Calculated properties

formula & symmetry & case & method & remark & result & experiment \\
\hline
Al$_{5}$As$_{4}$Sb & I$\bar{4}$ & - & QSGW & - & calculated smallest direct gap 2.612 eV & - \\
Mn$_{2}$CoGe & P4/mmm & - & LDA & - & density of states within about 0.2 eV of the Fermi level 0.864 states/eV per atom; mean Fermi velocity 2.154 10⁵ m/s; spin polarisation near the Fermi level -17.31 %; largest spin moment on one atom 2.494 μB & - \\
Ba$_{2}$GeSe$_{4}$ & P2$_{1}$/m & +2% isotropic strain within the (100) plane & HSE06 & - & calculated band gap 2.52 eV & - \\
SrPbHf$_{2}$O$_{6}$ & Imm2 & - & HSE06 & - & longest distance from O to its first shell of neighbours 2.084 Å & - \\
SnSi$_{5}$C$_{6}$ & R3 & uniaxial strain ε = -3% along [0001] & HSE06@PBE & - & calculated smallest direct gap 3.857 eV & - \\
Ta$_{4}$Nb$_{7}$ & P$\bar{1}$ & - & BEEF-vdW & - & density of states within about 0.4 eV of the Fermi level 1.431 states/eV per atom & - \\
Sr$_{4}$CaHg & P4/mmm & - & PBEsol & - & formation energy -0.19 eV/atom & - \\
Ti$_{2}$Zr$_{2}$O & P4/mmm & - & OFR2 & - & density of states within about 0.2 eV of the Fermi level 1.049 states/eV per atom & - \\
In$_{3}$Al$_{5}$As$_{3}$Sb$_{5}$ & R3m & lattice fixed to that of Ga$_{3}$Al$_{5}$As$_{3}$Sb$_{5}$ & r2SCAN & - & bulk modulus 77 GPa & - \\
Mn$_{5}$C$_{2}$ & C2/c & - & HSE06 & - & density of states within about 0.4 eV of the Fermi level 0.692 states/eV per atom & - \\
PuRh$_{3}$ & Pm$\bar{3}$m & +3.6% (111) biaxial strain, out-of-plane dimension fixed & r2SCAN & - & lowest optical phonon at the zone centre (negative if imaginary) 98.91 cm⁻¹ & - \\
TaTiCo3Cu & R3m & - & PET-OMat-S (machine-learned potential) & without LO-TO splitting & highest zone-center phonon 388 cm-1 & - \\
Ni$_{6}$FeIr & P$\bar{3}$m1 & - & BEEF-vdW & - & density of states within about 0.4 eV of the Fermi level 1.201 states/eV per atom; spin polarisation near the Fermi level -47.28 %; largest spin moment on one atom 2.961 μB & - \\
ZrPt6Ag & P4/mmm & -1.2% biaxial strain in the (001) plane & HSE06 & - & calculated band gap 0.00 eV & - \\
YZnIn & Imm2 & - & r2SCAN & - & calculated band gap 0.00 eV & - \\
Hg$_{3}$Cd$_{2}$Te$_{5}$ & R$\bar{3}$m & - & HSE06 & doubtful: it includes the strain energy of another functional's geometry & formation energy -0.17 eV/atom & - \\
SnCdZn$_{5}$O$_{7}$ & R3m & - & PBEsol & - & density 6.060 g/cm³; mean distance to the nearest neighbour 2.030 Å; lattice constant a 3.281 Å; lattice constant c 59.08 Å; mean distance from the Sn site to its 4 nearest neighbours 2.265 Å & - \\
COS (carbon oxysulfide) & R3m & at 2 GPa & rVV10 & without LO-TO splitting & highest zone-center phonon 1959 cm-1 & COS (R3m): highest zone-centre phonon 2004 cm⁻¹ (film, 65 K, infrared transmission at normal incidence) \\
Ti$_{3}$Re$_{8}$Al & P3m1 & - & r2SCAN & - & volume 16.0 Å³/atom & - \\
Gd$_{2}$Zr$_{2}$O$_{7}$ (gadolinium zirconate) & C2/m & - & rigid-ion Morse (force field) & without LO-TO splitting & highest zone-center phonon 1024 cm-1 & - \\
t-zirconium dioxide & - & - & HSE06 & - & electron effective mass 0.79 m_e & - \\
Sc$_{3}$AlN$_{4}$ & R$\bar{3}$m & - & PBEsol & - & volume 10.5 Å³/atom & - \\
VCo$_{7}$ & P$\bar{6}$m2 & - & r2SCAN+rVV10 & doubtful & density of states within about 0.2 eV of the Fermi level 0.782 states/eV per atom; spin polarisation near the Fermi level -62.03 %; largest spin moment on one atom 1.880 μB & - \\
Mg$_{2}$SnO$_{4}$ (magnesium orthostannate) & C2/m & uniaxial strain ε = -0.75% along [100] & r2SCAN & doubtful & hole mass (harmonic mean over directions) 2.740 m_e & - \\
Ag$_{9}$Al$_{5}$Si & R3 & - & r2SCAN+rVV10 & - & calculated band gap 0.00 eV & - \\
Fe2PdAl2B2 & Cmmm & -0.8% biaxial strain in the (001) plane & HISS & - & calculated band gap 0.00 eV & - \\
Li$_{2}$GaMnSe$_{4}$ & P2/m & alternating spin-up and spin-down (100) planes & r2SCAN & - & magnetic moment 0.00 μB/atom & - \\
Mg$_{2}$TiPb & P4/mmm & - & SG4 & - & density of states within about 0.2 eV of the Fermi level 0.663 states/eV per atom; mean Fermi velocity 3.716 10⁵ m/s; shear modulus (Hill average) 44.01 GPa; Young's modulus (Hill average) 108.0 GPa; elastic constant C11 115.1 GPa; elastic constant C12 54.17 GPa & - \\
Mg$_{5}$TaO$_{6}$ & C2/m & - & LAK & doubtful: it includes the strain energy of another functional's geometry & formation energy -2.43 eV/atom & - \\
Ba$_{4}$Pt & Pm$\bar{3}$m & - & r2SCAN & - & lattice constant a 6.375 Å; density 4.770 g/cm³; mean distance to the nearest neighbour 3.452 Å; shortest distance from Pt to its first shell of neighbours 3.188 Å; longest distance from Pt to its first shell of neighbours 3.188 Å & - \\
TaPt$_{6}$Ge & P4/mmm & - & HSE06 & - & calculated band gap 0.00 eV & - \\
Hf4Au4BiSb3 & Fmm2 & - & r2SCAN+D3(BJ) & - & volume 23.4 Å³/atom & - \\